First-principles data

[HSEsol] SrCaGe2N2 (P2_1/m, monoclinic): electronic DOS in a window of about ±0.4 eV centered on the Fermi energy = 0.154 states/eV per atom
[r2SCAN+D3(BJ)] Cs2CuAgO2 (Fmmm) (remark: doubtful): hole eff. mass (directional harmonic avg.) = 3.225 m₀
[r2SCAN+rVV10] Ge4SSe2Te (Pm, monoclinic), two-dimensional (2D) nanosheet, 3 layers (remark: doubtful): electron affinity χ = 3.58 eV
[PBEsol] URh2B2C (Fmmm): bulk modulus = 244 GPa
[r2SCAN+SOC] Hf3MoRu2 (P4/mmm, tetragonal), (110)-oriented surface, 9.1 Å film (remark: doubtful: it includes the strain energy of another functional's geometry): surface energy γ = 2.52 J/m2
[PBEsol] Rb2NiBr5 (I4mm), (100) surface, 18.6 Å film: magnetic moment per atom = 0.12 Bohr magnetons per atom
[r²SCAN] USi3 (Pm-3m, cubic), (311)-oriented surface, 12.0 Å film: ⟨dNN⟩ = 2.700 Å, slab thickness d between the centres of the outermost atoms = 10.78 Å, smallest interatomic separation = 2.501 Å
[r2SCAN+SOC] Nb2CN (P-6m2), Si substituting for C, 1 in 8: substitution energy E_sub = 4.10 eV
[HSE06+D3(BJ)] AgNCO (P2_1/m, monoclinic), Sb(Ag) defect, 1 in 8 (remark: doubtful: it includes the strain energy of another functional's geometry): substitution energy E_sub = 1.49 eV
[LDA] InAl3PAs3 (Pmm2, orthorhombic): calculated maximum bandgap in the neighbourhood of the Fermi energy = 1.254 eV, calculated energy gap between occupied and unoccupied states = 1.254 eV
[HISS] MnGe (P6/mmm, hexagonal), (10-10)-oriented surface, 15.9 Å film: calculated bandgap = 0.00 eV; vs experiment: bulk MnGe (P213): band gap = 0 eV (a metal, no gap)
[LDA] Ca5Mg4Al (P4/mmm, tetragonal), (110)-oriented surface, 8.2 Å film: WF = 3.16 eV
[LDA] MnSi2 (I4/mmm, tetragonal), (001)-oriented surface, 7.3 Å film: electronic DOS in a window of about ±0.2 eV centered on the Fermi energy = 0.915 states/eV per atom, largest single-site spin moment (m_max) = 0.000 Bohr magnetons
[HSE06] Cu3SbTe3S (Cm, monoclinic): calculated bandgap = 0.00 eV
[HSE06] Cd2Sn2P3Sb (C2, monoclinic), Bi(Sn) defect, 1 in 8: calculated energy gap between occupied and unoccupied states = 0.000 eV
[r2SCAN+D3(BJ)] ScIBr (P21/m): electronic DOS in a window of about ±0.2 eV centered on the Fermi energy = 0.665 states/eV per atom